Simulation summary

Calculations on a Pt dopant on a Ni site (Pt_Ni) in NiIrFeNb (Pmmm, #47) (1 of 8 replaced) with r2SCAN yield a lattice parameter a of 3.780 Å, a lattice parameter b of 3.787 Å, a c-axis lattice parameter of 3.791 Å, an average distance from the dopant site to its 12 nearest neighbors of 2.719 Å and a relative change in volume per atom of 1.273 %.

Calculations on FeY₂C₂ (001) (C2/m, #12) (11.3 Å thin film) with r2SCAN+rVV10 yield an E_surf of 2.1 J m-2.

With r2SCAN+D4+SOC, we obtain for Bi substituting for Sb in La3Au3Sb4 (I-43d) (1 in 16) (remark: doubtful: it includes the strain energy of another functional's geometry) a substitution energy E_sub of 0.5 eV.

With vdW-DF-cx, we obtain for Ti₆O (010) (Cmmm, #65) (8.1 Å thin film) (remark: doubtful: it includes the strain energy of another functional's geometry) an E_surf of 3.0 J m-2.

Calculations on Cr3Si-type triniobium aluminide with r2SCAN yield a lattice parameter a of 5.179 Å. When Nb3Al (Pm-3n) is measured, a = 5.184 Å (Cr3Si type).

With RS-DDH, we obtain for Rb2ZrCl4Br2 (I4/m) a calculated energy gap of 6.0 eV. In the lab, Rb2ZrCl4Br2 (alloy, Fm-3m) shows an optical gap of 3.78 eV (optical band gap).

Calculations on the (10-10) surface of Zr2V3Ir (P63/mmc) (13.3 Å film) with HSE06 yield a calculated energy gap of 0.0 eV.

With BLYP, we obtain for VNiO₄ (110) (C2/c, #15) (4.5 Å thin film) a largest single-site spin moment (m_max) of 0.664 μ_B.

Calculations on an Y dopant on an Au site (Y_Au) in δ-SnAu (1 of 16 replaced) with r2SCAN yield a density of states N(E) averaged over approximately EF ± 0.4 eV of 0.369 states/eV per atom.

With HSE03, we obtain for a (001)-oriented film of calcium ruthenium trioxide (thickness ≈ 8 Å, S substituted for the outermost O) a magnetization M of 0.3 μB per atom.

With PBEsol, we obtain for Sc₆O₅ (010) (C2/m, #12) (14.1 Å thin film) a density of states N(E) averaged over approximately EF ± 0.2 eV of 0.571 states/eV per atom.

Calculations on Ru3RhPt2 (P3m1) with PET-MAD-S 1.6 (machine-learned potential) yield an enthalpy of formation of 0.0 eV per atom.

Calculations on ZnHgS₂ (100) (Pna2₁, #33) (10.2 Å thin film) with HSE06 yield a mean NN distance of 2.344 Å, a film thickness measured between the outermost atomic centers of 8.575 Å and a minimum interatomic distance of 2.230 Å.

Calculations on YLaMg (100) (I4mm, #107) (5.6 Å thin film) with HSEsol yield a density of states N(E) averaged over approximately EF ± 0.2 eV of 0.952 states/eV per atom.

Calculations on CrV₄ (R-3m, #166) with r2SCAN-L yield a density of states N(E) averaged over approximately EF ± 0.2 eV of 1.388 states/eV per atom.

Calculations on ZnCd₄Te₅ (010) (Cm, #8) (6.8 Å thin film) with rev-vdW-DF2 (remark: doubtful: it includes the strain energy of another functional's geometry) yield an E_surf of 0.3 J m-2.

With LC-ωPBE, we obtain for an Au dopant on a Si site (Au_Si) in akimotoite (magnesium metasilicate) (R-3, #148) (1 of 8 replaced) (remark: doubtful) a calculated widest band gap in the vicinity of the Fermi level of 7.755 eV. Experiment gives undoped MgSiO3 (enstatite, Pbca) a band gap of 8.8 eV (300 K, normal-incidence specular reflectance).

Calculations on a neutral Ag interstitial in Ag5Cu2 (I4/mmm) (35-atom cell) with r2SCAN yield a density of states N(E) averaged over approximately EF ± 0.4 eV of 0.263 states/eV per atom.

Calculations on the (110) surface of Fe2Pt3Ni (P4/mmm) (7.6 Å film) with HISS yield a calculated energy gap of 0.0 eV.

Calculations on Cu₂Pt₃ (0001) (R-3m, #166) (10.8 Å thin film) with r2SCAN yield an E_surf of 1.1 J m-2.

Calculations on Ga₄Mn₂Y (101) (I4/mmm, #139) (8.0 Å thin film) with HSEsol yield a calculated energy gap of 0.0 eV.

With HSEsol, we obtain for distorted perovskite calcium hafnium sulfide (100) (7.0 Å thin film) a calculated minimum direct band gap of 2.892 eV.

With r2SCAN, we obtain for Pt5CdSi (P4/mmm) a density of states N(E) averaged over approximately EF ± 0.4 eV of 0.604 states/eV per atom.

Calculations on S substituting for As (next to 3 As and 1 Fe) in FeAs4 (C2/m) (1 in 24) with r2SCAN (remark: doubtful: the reference from which the result counts may be unsound) yield a substitution energy E_sub of 0.7 eV.